Simulation summary

Q: What does DD-r²SCANH give for ZnSnO₃ (Amm2)?
A: The calculated smallest direct gap is 3.531 eV.
In the lab, ZnSnO3 (R-3) shows an optical gap of 3.7 eV (at an unstated temperature, by optical absorption).

Q: What does r²SCAN+D3(BJ) give for ZnMoO4 (P21/c) (-0.5% biaxial strain in the (001) plane)?
A: The calculated smallest direct gap is 4.622 eV.
Experimentally, unstrained ZnMoO4 (wolframite, P2/c) has a band gap of 3.22 eV.

Task: estimate the DFT (r2SCAN) result for In₂GaAl₃N₆ (P3m1).
Answer: calculated smallest direct gap 1.150 eV

Task: estimate the hybrid DFT (HSE06) result for NaInS2 (R3m).
Answer: calculated smallest direct gap 2.955 eV

Task: estimate the DD-RSH-CAM result for Al₂S₃ (C2/m) (-3% biaxial strain in the (001) plane).
Answer: calculated smallest direct gap 4.217 eV
Measurements on unstrained Al2S3 (α, P61) find a band gap of 4.1 eV (300 K).

Q: What does r²SCAN+SOC give for Ga3PAs2 (Cmc21)?
A: The calculated smallest direct gap is 1.213 eV.

Q: What does hybrid DFT (HSE06) give for CuSi₂P₃ (Imm2) (at 3 GPa)?
A: The calculated smallest direct gap is 0.265 eV.

Task: estimate the hybrid DFT (HSE06) result for ordered Ga₀.₂₅Al₀.₇₅As₀.₅Sb₀.₅ (P3m1) (+2.25% shear strain between [0001] and [11-20]).
Answer: calculated smallest direct gap 0.411 eV, energy relative to the unstrained cell 1.263 meV/atom and shear stress 0.690 GPa

Q: What does DFT (LDA) give for Ba2PbF6 (Immm) (+1.6% biaxial strain in the (010) plane, other dimensions held)?
A: The calculated smallest direct gap is 5.019 eV.

Task: estimate the GW (G₀W₀@r²SCAN) result for Bi₂Sn₂O₇ (C2/m) (at 12 GPa).
Answer: calculated smallest direct gap 2.793 eV

Q: What does AM05 give for RbLiTeO₄ (I4̄)?
A: The calculated smallest direct gap is 3.163 eV.

Q: What does GLLB-SC give for ordered ZnS₀.₅Se₀.₅ (R3m) (-1% biaxial strain in the (0001) plane)?
A: The calculated smallest direct gap is 2.625 eV.